DFT results

| crystal | space group | system | functional | result | experiment |
|---|---|---|---|---|---|
| CsCl-type AlRh | - | - | MACE-MPA-0 (machine-learned potential) | K0 204 GPa | - |
| PbSnSTe | Pmm2 | - | PET-OMAD-S (machine-learned potential) | formation energy per atom -0.4 eV per atom | - |
| cotunnite (PbCl2) | - | - | GLLB-SC | calculated band gap Eg 6.2 eV | band gap 4.88 eV (orthorhombic, 298 K) |
| AlH3 | Pnnm | -1.5% biaxial strain in the (010) plane | HSE06@PBE | calculated direct band gap 4.573 eV | unstrained AlH3 (R-3c): optical gap 3.72 eV (powder, UV-vis diffuse reflectance absorption edge) |
| Pt4Ni2Ge3 | Amm2 | - | PET-OMat-S (machine-learned potential) | K0 168 GPa | - |
| 2H-WS2 | - | +1.5% biaxial strain in the (0001) plane | rVV10 | mean atomic volume 19 Å^3/atom | unstrained WS2 (P63/mmc): volume 17.68 Å³/atom (diffraction) |
| hexagonal CsMgCl3 | - | -3% biaxial strain in the (0001) plane | HSE06 | calculated direct band gap 6.653 eV | unstrained CsMgCl3 (P63/mmc): band gap 8.5 eV |
| orthorhombic Mo2C | - | - | PBE | lattice constant a 4.739 Å; unit-cell edge length b 6.062 Å; c-axis length 5.218 Å; D_calc 9.036 g/cm3; average nearest-neighbor distance 2.097 Å; shortest Mo–neighbor distance in the first coordination shell 2.097 Å | a = 4.731 Å (powder XRD, on the paper's own axes), density 9.18 g/cm³ (β, orthorhombic) |
| Ta2RuCN2 | Cm | - | PBE | density of electronic states g(E) within roughly 0.2 eV on either side of the Fermi level 0.299 states/eV per atom | - |
| Cs2Pt3S2Se2 | Fmm2 | - | PET-OMAD-S+D3(BJ) (machine-learned potential) | mean atomic volume 25 Å^3/atom | - |
| ZrGeO4 | Cmmm | - | HSE06 | calculated direct band gap 2.924 eV | - |
| ordered NiGe0.25Si0.75 | Pm | +1.5% shear strain between [100] and [001] | PBE | calculated band gap Eg 0.0 eV | - |
| TeO2Se | P4/mmm | on the lattice of WO2Se | PBE | average nearest-neighbor distance 2.059 Å; average of the 4 shortest interatomic distances from the Te site 1.901 Å | - |
| body-centered cubic Mo | - | at 1.5 GPa | PW91+SOC | density of electronic states g(E) within roughly 0.2 eV on either side of the Fermi level 0.623 states/eV per atom; average Fermi velocity 7.904 10⁵ m/s | - |
| K5NCl2 | P4/mmm | - | revPBE | formation energy per atom -0.7 eV per atom | - |
| SnGeTe2 | Pm | - | PBEsol | K0 37 GPa | - |